Computed values

According to DFT-r2SCAN, C15 Be2Ta (at 12 GPa) has a D(E) averaged from about 0.2 eV below to about 0.2 eV above EF of 0.538 states/eV per atom. According to DFT-PBEsol, Y2Ga3Al3N8 [Pm] has an average volume per atom of 12 Å³/atom. According to DFT-PBE, AsP4TaO10 [Pc, monoclinic] has an average distance from the As site to its 2 nearest neighbors of 1.822 Å. At the GLLB-SC level, Sr2TiSnO6 [I4/m, tetragonal] shows a theoretical minimum direct energy gap of 5.340 eV. At the GLLB-SC level, ZrSiO4 [Cmmm] (at 6 GPa) shows a me* of 0.69 m0. At the DFT (LDA) level, zinc-blende AlP [F-43m] (+1.5% uniaxial strain along [001]) shows a ρ_calc of 2.376 g/cm^3, a mean nearest-neighbour distance of 2.361 Å, a shortest bond length from Al to its first coordination sphere of 2.361 Å, a maximum distance from Al to its first-shell neighbors of 2.361 Å and a mean transverse strain ε_trans of -0.503 %. In the lab, unstrained AlP (cubic, F-43m) shows a density of 2.4 g/cm³ (300 K). According to DFT-PBE, Mg2SnGeO6 [R3] has an average volume per atom of 11 Å³/atom. At the GFN1-xTB (tight binding) level, ordered Hf0.25Ti0.75O2 [P2/m, monoclinic] ((001) in-plane biaxial strain of -0.5%) shows a me* of 1.42 m0. At the GFN1-xTB (tight binding) level, Al4P2AsSb [R3m, rhombohedral] (using the Ga4P2AsSb cell parameters) (remark: without LO-TO splitting) shows a top zone-centre optical mode of 391 cm⁻¹. At the optB88-vdW level, beta-molybdenum disilicide [P6222, hexagonal] shows an average volume per atom of 14 Å³/atom. In experiments on MoSi2 (I4/mmm), the volume is 13.42 Å³/atom (diffraction). At the DFT (LDA) level, YSi2NbO8 [I-4] shows an average volume per atom of 10 Å³/atom. According to DFT-PBEsol, Ba2AgSb [Fm-3m, cubic] ((001) in-plane biaxial strain of +1.5%) (remark: without LO-TO splitting) has a top zone-centre optical mode of 91 cm⁻¹. At the DFT-PBEsol level, MgMn2Te3 [P-3m1] (remark: doubtful: it includes the strain energy of another functional's geometry) shows an E_f of -0.2 eV/atom. At the DFT-HSE06 level, LiCuCl2 [P4/mmm, tetragonal] shows a theoretical minimum direct energy gap of 4.074 eV. At the GW (G0W0@PBE) level, BST50 (BaSrTi2O6) [P4mm, tetragonal] shows a theoretical bandgap of 3.3 eV. In experiments on Ba0.5Sr0.5TiO3 (alloy, Pm-3m), the optical gap is 3.96 eV (film). At the DFT-PBE level, BaPbZr2O6 [P4/mmm, tetragonal] shows a theoretical bandgap of 3.4 eV. At the DFT-PBEsol level, Ti2NBr [P-6m2, hexagonal] ((0001) in-plane biaxial strain of -2%) shows a cell parameter a of 3.004 Å, a cell length c of 6.518 Å, a ρ_calc of 6.181 g/cm^3, a mean nearest-neighbour distance of 2.274 Å, a shortest bond length from Br to its first coordination sphere of 2.632 Å and a maximum distance from Br to its first-shell neighbors of 2.632 Å. At the PET-OMat-S (machine-learned potential) level, Co2PtNi [Cmmm, orthorhombic] (uniaxial [001] strain of -2.25%, laterally clamped) shows an energy relative to the unstrained structure of 7.362 meV/atom and a uniaxial stress (+ tensile, − compressive) of -8.813 GPa. At the r2SCAN+D3(BJ) level, TaZrTi2N4 [C2/m, monoclinic] (remark: doubtful: it includes the strain energy of another functional's geometry) shows an E_f of -1.8 eV/atom. According to MACE-MPA-0 (machine-learned potential), In3GaAl2Sb6 [P-4m2] (+2% biaxial strain in the (001) plane) has a min. optical phonon freq. at Γ (imag. as negative) of 35.38 cm⁻¹. According to BLYP+D3(BJ), InAl2GaO6 [R3, rhombohedral] ((0001) in-plane biaxial strain of +1%) has a me* of 0.30 m0. According to DFT-PBE, AlBAs2 [P3m1, trigonal] has a ρ_calc of 4.201 g/cm^3, a mean nearest-neighbour distance of 2.220 Å, a cell parameter a of 3.698 Å, a cell length c of 12.53 Å and an average distance from the Al site to its 4 nearest neighbors of 2.393 Å. At the DFT-PBEsol level, HfZr2TiO8 [I-4, tetragonal] ((001) in-plane biaxial strain of +2%) shows an average volume per atom of 11 Å³/atom. At the DFT-PBE level, Y2AlSi2 [Immm] (-0.75% biaxial strain in the (001) plane) shows a D(E) averaged from about 0.2 eV below to about 0.2 eV above EF of 0.459 states/eV per atom. At the optB88-vdW level, sodium hexachlorostannate(IV) (Na2SnCl6) [Fm-3m, cubic] shows a me* of 0.39 m0. According to PET-OMat-S (machine-learned potential), Hf3MoN4 [Imm2, orthorhombic] has a B0 of 266 GPa. At the PET-OMat-S (machine-learned potential) level, a two-dimensional crystal of CaCdCl4 (-1.5% in-plane uniaxial strain perpendicular to the shortest lattice vector) shows a min. optical phonon freq. at Γ (imag. as negative) of 52.58 cm⁻¹. According to HSE06@PBE, Hf2N2O [I4/mmm, tetragonal] has a theoretical bandgap of 3.1 eV. At the DFT-PBE level, PtNi2 [I4/mmm, tetragonal] shows an average volume per atom of 13 Å³/atom. At the DFT (LDA) level, MnTe [P63/mmc] (remark: doubtful) shows a D(E) averaged from about 0.2 eV below to about 0.2 eV above EF of 0.238 states/eV per atom. According to DFT-PBE, rock-salt tin(II) telluride [Fm-3m, cubic] has an average volume per atom of 33 Å³/atom. Experiment gives it a volume of 31.55 Å³/atom (diffraction). According to DFT-PBEsol, Ag3NbS2Te2 [Cmm2, orthorhombic] has a ρ_calc of 5.836 g/cm^3, a mean nearest-neighbour distance of 2.452 Å, a cell parameter a of 8.286 Å, a unit-cell parameter b of 8.526 Å, a cell length c of 5.927 Å and an average distance from the Ag site to its 2 nearest neighbors of 2.489 Å.